First-principles data

formula; space group; system; method; remark; calculated band gap [eV]; experiment
K5AuO2Te; P4/mmm, No. 123; -; HSE03+SOC; -; 2.09; -
AlB3Sb4; Cm, No. 8; -; B3LYP+SOC; -; 1.16; -
YWO4; Cmmm; -2% biaxial strain in the (001) plane; DFT-HSE06; -; 0.00; -
Sr2YScNi4Zn2; C222, No. 21; -; DFT (LDA); -; 0.00; -
magnesium indium tin arsenide MgIn2SnAs4; I-42m, No. 121; at 2 GPa; PBEsol+D3(BJ); -; 0.45; -
indium copper oxide InCu3O2; R-3m, No. 166; at 15 GPa; HSE12s+SOC; -; 0.00; -
Cd2Be2S3Se; Pmm2, No. 25; -; LDA+U; -; 1.53; -
hafnium(IV) nitride; R-3m, No. 166; -; HSEsol; -; 1.90; Hf3N4 (I-43d): band gap 1.8 eV (at an unstated temperature, by x-ray absorption and emission)
indium gallium nitride InGaN2; P-4m2, No. 115; -; GLLB-SC; -; 1.02; In0.5Ga0.5N (alloy, wurtzite, P63mc): band gap 1.75 eV (film, 295 K, optical absorption)
SrSc2ZrO6; P-3m1; -; DFT-PBEsol; -; 3.26; -
copper zinc germanide CuZnGe; F-43m, No. 216; -; DFT-HSE06; -; 0.00; -
La2Rh4NiPdB2; I4/mmm, No. 139; -; vdW-DF3-opt2; -; 0.00; -
Sc2S2Te; Immm, No. 71; -; mBJ; -; 1.36; -
titanium indium silicide Ti2InSi; P4/mmm, No. 123; -; DFT-r2SCAN; -; 0.00; -
zinc-blende gallium nitride; F-43m, No. 216; +2.4% shear strain between [110] and [001]; DFT-PBEsol; -; 1.65; unstrained GaN (cubic, F-43m): band gap 3.23 eV (300 K)
CdZn2O3; P3m1; -; DFT-HSE06; -; 1.59; -
calcium iridium phosphide CaIrP; P-6m2, No. 187; -; HSE12s; -; 0.00; -
gallium arsenide; -; +2% biaxial strain in the (110) plane; DFT-PBEsol; doubtful: the gap is so narrow that the bands may be crossed or inverted; 0.05; unstrained GaAs (F-43m): band gap 1.35 eV (direct)
body-centered tetragonal zinc oxide; -; -; DD-r2SCANH; -; 3.40; ZnO (phase not stated): band gap 3.37 eV (intrinsic ZnO)
intermetallic Pt5Pd; Cmmm, No. 65; -; HISS+SOC; -; 0.00; -
AlGe2Sb; I-42d, No. 122; on the lattice of GaGe2Sb; evGW0@PBEsol; -; 0.70; -
La2TeSeCl2; Pmm2; -; rVV10; -; 2.04; -
lanthanum palladium silicide La2PdSi3; Pmm2, No. 25; -; DFT-HSE06; -; 0.00; -
CuBC4N4; P-43m; -4.5% uniaxial strain along [001], other dimensions held; DFT-HSE06; -; 4.82; -
Al3GaAs2Sb2; C2, No. 5; -; DFT-HSE06; -; 1.74; -
Ca5Se4Te; I4/m, No. 87; -; DFT-HSE06; -; 2.84; -
In4NP2As; Pm, No. 6; -; mTASK; -; 0.00; -
magnesium thallium bismuth chloride MgTlBiCl6; P312, No. 149; -1.2% biaxial strain in the (11-20) plane; RS-DDH; -; 5.47; -
TiSi2C3; Imm2, No. 44; -; DFT-HSE06; -; 1.84; -
cadmium mercury zinc sulfide CdHgZn2S4; P-42m, No. 111; +1.8% shear strain between [110] and [001]; Hartree-Fock+SOC; -; 8.07; -
lithium tantalum osmium germanide LiTaOsGe; F-43m, No. 216; on the lattice of LiTaOsSi; DFT-HSE06; -; 1.19; -
VNb2CN2; I4/mmm, No. 139; -; HISS; -; 0.00; -